DFT-PBE predicts that a N dopant on an O site (site 2 of 4) in monoclinic ordered Ge0.25Si0.75O2 [C2, no. 5] (x_N = 6.25%) has a net spin moment of the cell of 1 μB and a largest spin moment on one atom of 0.564 μB.
DFT (LDA) predicts that monoclinic BiSb3Se5S [Pm, no. 6] (remark: doubtful: the gap is so narrow that the bands may be inverted) has a hole mass (harmonic mean over directions) of 0.186 m_e.
DFT-PBE gives monoclinic Cd2MgZnS3Te [Pm, no. 6] a hole mass (harmonic mean over directions) of 0.322 m_e.
DFT (LDA) gives the orthorhombic tin silicide SnSi2 (110) surface [Imma, no. 74] (H-terminated 9.7 Å slab) an ionization energy of 4.92 eV.
DFT-PBE gives the (0001) surface of α-quartz GeO2 [P3121] (11.6 Å film) a mean distance to the nearest neighbour of 1.771 Å, a distance between the film's outermost nuclei of 8.913 Å and a shortest distance between two atoms of 1.764 Å.
DFT-PBEsol gives the hexagonal intermetallic CoPd (11-20) surface [P-6m2, no. 187] (5.3 Å thin film) a density of states within about 0.2 eV of the Fermi level of 1.366 states/eV per atom, a spin polarisation near the Fermi level of -77.66 % and a largest spin moment on one atom of 2.016 μB.
DFT (LDA) predicts that rhombohedral lanthanum yttrium aluminum oxide LaYAl2O6 [R32, no. 155] has a hole mass (harmonic mean over directions) of 0.982 m_e and a highest zone-centre vibration of the computed cell of 777.1 cm⁻¹.
DFT-PBEsol predicts that neutral antisite Pd on the Al sublattice (site 3 of 3) in orthorhombic intermetallic PdZnAl6 [Pmmm, no. 47] (calculated in a cell of 32 atoms) has a mean outward shift of the defect site's first shell of neighbours of -0.027 Å and a largest shift of a host atom of 0.065 Å.
rev-vdW-DF2 predicts that a two-dimensional structure of orthorhombic molybdenum rhenium sulfide MoReS4 [Pmma, no. 51] (number of layers: 1) has a density of states within about 0.2 eV of the Fermi level of 0.533 states/eV per atom.
DFT-PBEsol predicts that the orthorhombic hafnium zirconium titanium nitride HfZrTiN3 (010) surface [Imm2, no. 44] (8.9 Å thin film) has a mean distance to the nearest neighbour of 2.127 Å, a distance between the film's outermost nuclei of 6.776 Å and a shortest distance between two atoms of 2.039 Å.
rSCAN gives orthorhombic ordered AlAs0.5Sb0.5 [Pmn2_1, no. 31] a hole mass (harmonic mean over directions) of 0.341 m_e.
vdW-DF-cx predicts that the (11-20) surface of HfVN2 [P-6m2] (8.8 Å film) (remark: doubtful: it includes the strain energy of another functional's geometry) has a surface energy of 2.58 J/m2.
DFT-PBEsol predicts that tetragonal yttrium lutetium nickel antimonide YLuNi2Sb2 [P-4m2, no. 115] has a highest zone-centre vibration of the computed cell of 217.5 cm⁻¹ and an energy of mixing from LuNiSb and YNiSb in the F-43m structure of 2.53 meV/atom.
DFT (r2SCAN) predicts that a neutral Si vacancy in tetragonal Cd2SiGeAs4 [I-4, no. 82] (calculated in a cell of 32 atoms) has a mean outward shift of the defect site's first shell of neighbours of -0.554 Å and a largest shift of a host atom of 0.632 Å.
DFT (LDA) gives the orthorhombic W3Ge2Si4 (010) surface [Fmm2, no. 42] (13.8 Å thin film) a density of states within about 0.2 eV of the Fermi level of 0.532 states/eV per atom.
DFT-PBE gives rhombohedral intermetallic Zr2IrAuSn2 [R3m, no. 160] (remark: doubtful: it includes the strain energy of another functional's geometry) a formation energy of -0.72 eV/atom.
PBE0@PBE predicts that monoclinic Ge2BiSbTe5 [Cm, no. 8] has a calculated band gap of 1.40 eV.
PET-OMat-S (machine-learned potential) gives orthorhombic hafnium carbide Hf4C3 [Fmmm, no. 69] a volume of 14.2 Å³/atom.
DFT-PBEsol gives the monoclinic intermetallic RuCo6 (001) surface [C2/m, no. 12] (16.4 Å thin film) a surface energy of 3.18 J/m2.
r²SCAN+rVV10+SOC gives a thin (10-10)-oriented layer of intermetallic AuSn (thickness ≈ 12 Å) a density of states within about 0.2 eV of the Fermi level of 0.492 states/eV per atom.
DFT-PBE gives the tetragonal lanthanum cobalt silicide LaCoSi (100) surface [P4/nmm, no. 129] (8.1 Å thin film) a net magnetic moment of 0.00 μB/atom.
WC predicts that a Sb dopant on a Si site in β-trisilicon tetranitride [P6_3/m, no. 176] (substitution level 1/12) (remark: doubtful) has a net spin moment of the cell of 0.333 μB and a largest spin moment on one atom of 0.063 μB.
LAK predicts that the rhombohedral potassium bismuth disulfide (11-20) surface [R-3m, no. 166] (8.2 Å thin film) has a calculated smallest direct gap of 2.557 eV. In the lab, bulk KBiS2 (alloy, Fm-3m) shows a band gap of 1.23 eV (diffuse reflectance).
PW91 gives cubic intermetallic Li2MgPb [Fm-3m, no. 225] (remark: doubtful) a density of states within about 0.4 eV of the Fermi level of 0.226 states/eV per atom.